DFT results

formula	space group	system	experiment	method	mean atomic volume [Å³/atom]
Ba3SrFe2O6	C2	-	-	MACE-MPA-0 (machine-learned potential)	17.6
Mg3HgAg2	P4/mmm	-	-	DFT-PBEsol	18.5
delafossite YCuO2	R-3m	-	-	hybrid DFT (HSE06)	15.3
W6SeS3	Amm2	-	-	GFN1-xTB (tight binding)	16.6
Ca2CdH6	I4/mmm	-	-	DFT (LDA)	10.5
AlB2 (aluminum diboride)	P6/mmm	under uniaxial strain of +3% in the [11-20] direction	-	r2SCAN+rVV10	8.7
Zr2Ni3Si4	P-3m1	-	-	MACE-MPA-0 (machine-learned potential)	15.4
NaCl-type gallium(II) telluride	-	under uniaxial strain of -0.75% in the [001] direction	unstrained GaTe (C2/m): volume = 29.94 Å³/atom (diffraction)	OFR2	24.2